| compound | space group | case | expt. | functional | result |
|---|---|---|---|---|---|
| ScYTi2O6 | R32 | at 4.5 GPa | - | DFT (PBEsol) | a 5.420 Å; c-axis length 12.65 Å; density ρ 5.038 g/cm^3; mean NN distance 2.001 Å; average of the 6 shortest interatomic distances from the Ti site 1.980 Å |
| CoAg3 | P-6m2 | -2% (0001) biaxial strain | - | DFT (PBE) | a 2.768 Å; c-axis length 9.551 Å; density ρ 10.02 g/cm^3; mean NN distance 2.760 Å; shortest Ag–X distance (X in the first shell) 2.758 Å; longest Ag bond length in the first coordination shell 2.991 Å |
| TiW2Ta2 | Cm | [001] axis strained uniaxially by -2.4% | - | DFT (PBE) | a 13.46 Å; unit-cell edge length b 4.603 Å; c-axis length 2.746 Å; density ρ 15.30 g/cm^3; mean NN distance 2.746 Å; shortest W–X distance (X in the first shell) 2.746 Å |
| triclinic CaGe2O5 | - | - | c = 6.862 Å (powder X-ray diffraction, on the paper's own axes); CaGe2O5 (phase not stated): density 4.86 g/cm³ | DFT (PBE) | a 5.520 Å; unit-cell edge length b 5.594 Å; c-axis length 6.985 Å; density ρ 4.646 g/cm^3; mean NN distance 1.861 Å; shortest O–X distance (X in the first shell) 1.774 Å |
| MgCd2 | C2/m | +1% biaxial strain in the (001) plane | - | DFT (PBEsol) | a 11.49 Å; unit-cell edge length b 3.149 Å; c-axis length 7.209 Å; density ρ 6.633 g/cm^3; mean NN distance 3.028 Å; shortest Cd–X distance (X in the first shell) 3.017 Å |
| NiCu9 | P-6m2 | [11-20] axis strained uniaxially by +2% | - | DFT (PBEsol) | a 2.501 Å; c-axis length 20.62 Å; density ρ 9.247 g/cm^3; mean NN distance 2.496 Å; shortest Ni–X distance (X in the first shell) 2.484 Å; longest Ni bond length in the first coordination shell 2.554 Å |
| Zn2SSe | P3m1 | - | - | DFT (r2SCAN) | a 3.906 Å; c-axis length 25.57 Å; density ρ 4.755 g/cm^3; mean NN distance 2.371 Å; shortest Se–X distance (X in the first shell) 2.420 Å; longest Se bond length in the first coordination shell 2.451 Å |
| WMo3S7Se | P3m1 | +2% (0001) biaxial strain | - | PBE+D3(BJ) | a 3.229 Å; c-axis length 24.21 Å; density ρ 5.889 g/cm^3; mean NN distance 2.427 Å; shortest Mo–X distance (X in the first shell) 2.409 Å; longest Mo bond length in the first coordination shell 2.525 Å |
| GeC3O8 | C2 | [100] axis strained uniaxially by +1% | - | DFT (r2SCAN) | a 5.980 Å; unit-cell edge length b 5.893 Å; c-axis length 6.065 Å; density ρ 3.678 g/cm^3; mean NN distance 1.404 Å; shortest C–X distance (X in the first shell) 1.362 Å |
| Cd2Hg2SeTe3 | Pmm2 | - | - | DFT (PBE) | a 4.627 Å; unit-cell edge length b 9.270 Å; c-axis length 6.517 Å; density ρ 6.461 g/cm^3; mean NN distance 2.793 Å |
| B2 cobalt monoaluminide | - | 2.5 GPa | CoAl (Pm-3m) at ambient pressure: a = 2.86 Å; CoAl (B2, Pm-3m) at ambient pressure: density 6.14 g/cm³ (from lattice parameters) | DFT (r2SCAN) | a 2.810 Å; density ρ 6.431 g/cm^3; mean NN distance 2.433 Å; shortest Al–X distance (X in the first shell) 2.433 Å; longest Al bond length in the first coordination shell 2.433 Å; relative volume change -1.211 % |
| PbTiS3 | Amm2 | - | PbTiS3 (tetragonal): density 5.74 g/cm³ (calculated from X-ray cell) | DFT (PBE) | a 4.689 Å; unit-cell edge length b 6.802 Å; c-axis length 7.420 Å; density ρ 4.929 g/cm^3; mean NN distance 2.377 Å |
| PdPt5Ge3 | Amm2 | 4 GPa | - | DFT (PBEsol) | a 3.502 Å; unit-cell edge length b 11.51 Å; c-axis length 6.645 Å; density ρ 16.12 g/cm^3; mean NN distance 2.489 Å; shortest Ge–X distance (X in the first shell) 2.431 Å |
| Ni2SeO4 | P4_122 | - | - | PBE+U | a 6.196 Å; c-axis length 8.456 Å |
| In4Se3S | P3m1 | - | - | PBE+D3(BJ) | a 3.995 Å; c-axis length 16.61 Å; density ρ 5.266 g/cm^3; mean NN distance 2.629 Å |
| TaNbO5 | P2_1/m | +0.8% (001) biaxial strain | - | DFT (PBE) | a 3.982 Å; unit-cell edge length b 3.886 Å; c-axis length 12.98 Å; density ρ 5.850 g/cm^3; mean NN distance 1.886 Å; shortest Nb–X distance (X in the first shell) 1.787 Å |